MgO2Zn [P3m1, trigonal] ((0001) plane strained biaxially by +1.5%) was studied in DFT (LDA), where its volume equals 11.6 Å³/atom. CsCl-type nickel monoaluminide was studied in MEAM (force field), where its volume equals 11.9 Å³/atom. Measurements on NiAl (Pm-3m) find a volume of 11.96 Å³/atom (diffraction).